{"compound": "FeNiSi2O6", "space_group": "R-3", "method": "DFT-PBE", "volume [Å³ per atom]": 10.9}
{"compound": "Cu3ZnS4", "space_group": "P3m1", "method": "DFT (LDA)", "volume [Å³ per atom]": 16.9}
{"compound": "α-Zr", "method": "DFT-PBEsol", "volume [Å³ per atom]": 22.5, "experimental value": "volume 23.28 Å³/atom (diffraction)"}
{"compound": "CuSO₄", "space_group": "F4̄3m, #216", "method": "SevenNet-0 (machine-learned potential)", "volume [Å³ per atom]": 20.0, "experimental value": "CuSO4 (Pnma): volume 11.27 Å³/atom (100 K, diffraction)"}